Task: estimate the vdW-DF2 result for the clinopyroxene magnesium metagermanate(001) surface (10.2 Å film).
Answer: E_vac − E_CBM 4.1 eV

Q: What does DFT-r2SCAN give for the rhombohedral Al2NP(11-20) surface [R3m, no. 160] (6.9 Å film)?
A: The E_vac − E_CBM is 3.7 eV.

Q: What does DFT-PBE give for the cubic BiNaSe2(001) surface [Fd-3m, no. 227] (6.0 Å film)?
A: The E_vac − E_CBM is 3.3 eV.

Task: estimate the DFT-r2SCAN result for the monoclinic C3CaCd2N6(010) surface [C2/m, no. 12] (16.0 Å film).
Answer: E_vac − E_CBM 2.5 eV

Task: estimate the DFT-r2SCAN result for the (0001) surface of K3P [P63/mmc] (5.1 Å film).
Answer: E_vac − E_CBM 1.6 eV

Q: What does DFT-HSE06 give for the trigonal Ga3P2Sb(11-20) surface [P3m1, no. 156] (4.0 Å film)?
A: The E_vac − E_CBM is 3.4 eV.

Task: estimate the HSE06@PBE result for Se substituting for Te in a sheet of MoTe2 (1 in 24).
Answer: E_vac − E_CBM 3.3 eV

Task: estimate the DFT (LDA) result for the rhombohedral Cd2S4SeZn3(11-20) surface [R3m, no. 160] (8.0 Å film).
Answer: E_vac − E_CBM 4.3 eV

Task: estimate the DFT-r2SCAN result for the tetragonal O6SnSr2Ti(100) surface [I4/m, no. 87] (11.3 Å film).
Answer: E_vac − E_CBM 3.3 eV

Task: estimate the r²SCAN+rVV10 result for the (11-20) surface of Zn4SSe2Te [P3m1] (8.2 Å film).
Answer: E_vac − E_CBM 3.5 eV

Q: What does DFT-PBEsol give for the orthorhombic B2InP3(100) surface [Imm2, no. 44] (6.8 Å film)?
A: The E_vac − E_CBM is 4.7 eV.

Task: estimate the PBE+D4 result for the hexagonal zinc telluride(10-10) surface [P63mc, no. 186] (8.7 Å film).
Answer: E_vac − E_CBM 3.7 eV
Measurements on ZnTe (cubic, F-43m) find an electron affinity of 3.5 eV.

Q: What does DFT-PBE give for the ilmenite sodium niobate(10-11) surface (13.3 Å film)?
A: The E_vac − E_CBM is 2.4 eV.

Q: What does revPBE+D3(BJ) give for the orthorhombic MgO2Zn(010) surface [Pmmn, no. 59] (4.2 Å film)?
A: The E_vac − E_CBM is 2.9 eV.

Q: What does DFT-PBEsol give for the rhombohedral germanium telluride(11-20) surface (10.4 Å film)?
A: The E_vac − E_CBM is 4.3 eV.
As measured, GeTe (R3m) has an electron affinity of 4.2 eV (2e+20 carriers per cm³, from Al-Al2O3-GeTe junction, tunnelling).

Q: What does DFT-PBE give for the trigonal BaCd2P2(10-11) surface [P-3m1, no. 164] (3.4 Å film)?
A: The E_vac − E_CBM is 2.7 eV.

Task: estimate the PBE+D3 result for the (010) surface of SbPO4 [P21/m] (10.9 Å film).
Answer: E_vac − E_CBM 3.3 eV

Q: What does PBE0@PBE give for the monoclinic CsGaSe3(010) surface [P21/c, no. 14] (6.4 Å film)?
A: The E_vac − E_CBM is 1.6 eV.

Q: What does DFT-PBEsol give for the 2H-germanium(11-20) surface (4.0 Å film, hydrogen-capped)?
A: The E_vac − E_CBM is 2.7 eV.

Task: estimate the DFT-r2SCAN result for the monoclinic NbO5V(010) surface [Cm, no. 8] (3.7 Å film).
Answer: E_vac − E_CBM 4.6 eV

Task: estimate the DFT-r2SCAN result for the rock-salt lead telluride(001) surface (9.8 Å film).
Answer: E_vac − E_CBM 3.6 eV
In the lab, PbTe (Fm-3m) shows an electron affinity of 4.6 eV (photoemission).

Q: What does rev-vdW-DF2 give for a sheet of GeSb2Te4 [R3m] (1 layer) (remark: doubtful)?
A: The E_vac − E_CBM is 4.9 eV.

Task: estimate the DFT-r2SCAN result for the monoclinic Ge2N4Si(010) surface [P21/m, no. 11] (7.6 Å film).
Answer: E_vac − E_CBM 4.7 eV

Q: What does PBE+D3(BJ) give for an atomically thin sheet of trigonal Ga2SeTe [P3m1, no. 156] (3 layers) (remark: doubtful)?
A: The E_vac − E_CBM is 4.8 eV.

Task: estimate the HSE06@PBE result for the orthorhombic GaIn2P3(100) surface [Imm2, no. 44] (6.0 Å film).
Answer: E_vac − E_CBM 4.5 eV

Q: What does optB88-vdW give for the rhombohedral BaHfN2(11-20) surface [R3m, no. 160] (9.1 Å film)?
A: The E_vac − E_CBM is 2.0 eV.

Q: What does r²SCAN+D3(BJ) give for a sheet of 2H-WSSe [P63mc] (3 layers) (remark: doubtful)?
A: The E_vac − E_CBM is 3.4 eV.

Q: What does DFT-PBE give for the hexagonal GeSi(11-20) surface [P-6m2, no. 187] (11.7 Å film, hydrogen-capped)?
A: The E_vac − E_CBM is 3.4 eV.

Task: estimate the DFT-PBE result for the wurtzite-derived zinc silicon nitride(100) surface (7.9 Å film).
Answer: E_vac − E_CBM 3.6 eV

Q: What does DFT-PBEsol give for the orthorhombic GeO4Si(100) surface [Pmn21, no. 31] (8.3 Å film)?
A: The E_vac − E_CBM is 5.7 eV.

Task: estimate the HSE06@PBE result for the orthorhombic Ge2N2O(110) surface [Imm2, no. 44] (5.9 Å film).
Answer: E_vac − E_CBM 4.8 eV

Q: What does HSE06@PBE give for the tetragonal AlIn2Sb3(100) surface [I-4m2, no. 119] (6.9 Å film)?
A: The E_vac − E_CBM is 4.3 eV.